First-principles data

- Y2ZnGeO6 [R-3]: DFT (PBEsol) εs 37
- cubic Pt4ScY3Sb4 [P-43m]: PBEsol0 (remark: doubtful: it includes the strain energy of another functional's geometry) YPtSb–ScPtSb mixing energy (F-43m endmembers as reference) 7.740 meV/atom
- cubic Al4As3Bi [P-43m]: DFT (r2SCAN) Voigt–Reuss–Hill shear modulus 39.19 GPa, modulus of elasticity (Hill average) 98.22 GPa, stiffness matrix element C11 102.2 GPa, stiffness matrix element C12 48.34 GPa, stiffness matrix element C44 50.37 GPa
- tetragonal AlBP2 [P-4m2], -1% [110] uniaxial strain: DFT (PBEsol) computed lowest direct bandgap 0.556 eV
- 3R-WS2 [R3m], +3% shear strain between [1-100] and [11-20]: PET-OMat-S+D3(BJ) (machine-learned potential) E(ε) − E(0) 4.638 meV/atom, stress in shear 2.815 GPa
- cubic Al3BN4 [P-43m], -0.5% biaxial strain parallel to (110): DFT (r2SCAN) lowest Γ-point phonon frequency excluding acoustic modes (imaginary reported as negative) 349.7 cm^-1, mean electronic dielectric constant ε∞ 4.478, n_avg (long-wavelength limit, mean over directions) 2.116
- trigonal GaIn2PAs2 [P3m1]: hybrid DFT (HSE06) computed bandgap 0.6 eV
- monoclinic CsGeFBr2 [P21/m]: DFT (PBEsol) enthalpy of formation -1.6 eV atom⁻¹
- Rh2Sn3Ge [Fmm2]: PET-OMat-S (machine-learned potential) (remark: without LO-TO splitting) highest-frequency Γ mode without LO–TO splitting 235 cm^-1
- Li2S [Pnma]: DFT (r2SCAN) enthalpy of formation -1.5 eV atom⁻¹ [lab value: Li2S (Fm-3m): formation enthalpy -441.4 kJ/mol (298 K)]
- trigonal Zn7HgSe8 [P3m1]: DFT (r2SCAN) lowest Γ-point phonon frequency excluding acoustic modes (imaginary reported as negative) 19.02 cm^-1, lattice thermal conductivity at 300 K, averaged over x, y and z 2.840 W/(m K), phonon thermal conductivity perpendicular to the c-axis at 300 K 3.807 W/(m K), average κL at 300 K (isotopically pure) 2.974 W/(m K)
- rhombohedral VRbCl6 [R-3]: DFT (PBEsol) lowest Γ-point phonon frequency excluding acoustic modes (imaginary reported as negative) 43.91 cm^-1
- trigonal Be2LiNaP2 [P-3m1]: optB86b-vdW volume 15 A^3/atom
- Ag2Se [Pnma]: DFT (PBEsol) B0 81 GPa
- TaNb3Au [Cm]: DFT (r2SCAN) crystal density 12.18 g/cm³, average nearest-neighbor distance ⟨dNN⟩ 2.830 Å, a-axis lattice constant 10.15 Å, b-axis length 3.473 Å, lattice parameter c 7.156 Å, β (conventional cell) 134.8 degrees
- orthorhombic AgPtMg2 [Pmmm]: DFT (PBEsol) computed bandgap 0.0 eV